{"compound": "InFeGaF6", "space_group": "C2", "system": "spins up-up-down-down", "method": "HSE06", "calculated band gap [eV]": 3.6}
{"compound": "RuFe2ZnC", "space_group": "P4/mmm, #123", "system": "at p = 5 GPa", "method": "LDA+SOC", "density of states within about 0.2 eV of the Fermi level [states/eV per atom]": 0.876, "largest spin moment on one atom [μB]": 1.502, "largest orbital moment on one atom, in size [μB]": 0.041}
{"compound": "RuPd3Co2Si3", "space_group": "Amm2, #38", "method": "r2SCAN", "longitudinal speed of sound in a polycrystal [km/s]": 5.658, "transverse speed of sound in a polycrystal [km/s]": 2.833, "elastic Debye temperature [K]": 400.4}
{"compound": "Hf9Ni11", "space_group": "I4/m, #87", "system": "at p = 2 GPa", "method": "r2SCAN", "lattice constant a [Å]": 9.771, "lattice constant c [Å]": 6.358, "density [g/cm³]": 12.32, "mean distance to the nearest neighbour [Å]": 2.602, "shortest distance from Ni to its first shell of neighbours [Å]": 2.579, "longest distance from Ni to its first shell of neighbours [Å]": 3.074, "experiment": "Hf9Ni11 (I4/m) at ambient pressure: a = 9.79, c = 6.53 Å (XRD)"}
{"compound": "ScTiMn4", "space_group": "F-43m, #216", "system": "parallel spins", "method": "MS-PBEl", "net magnetic moment [μB/atom]": 0.5}
{"compound": "Hf2TiSiC4", "space_group": "P3m1, #156", "system": "P3m1 site ordering, fraction of unlike pairs = 30%", "method": "PBEsol", "mean electron effective mass [m_e]": 0.62}
{"compound": "Sn3GeSi8", "space_group": "Cm", "system": "-1.5% uniaxial strain along [001]", "method": "PET-OMat-S (machine-learned potential)", "volume [Å³/atom]": 26}
{"compound": "Zr2Pd2InP", "space_group": "I-42d", "system": "+2.25% biaxial strain in the (100) plane", "method": "r2SCAN", "onset of strong absorption (10 per μm) [eV]": 1.286, "reflectance at 589 nm [%]": 50.43, "refractive index at 589 nm": 4.716, "extinction coefficient at 589 nm": 2.320, "refractive index at 193 nm": 1.884, "extinction coefficient at 193 nm": 2.419}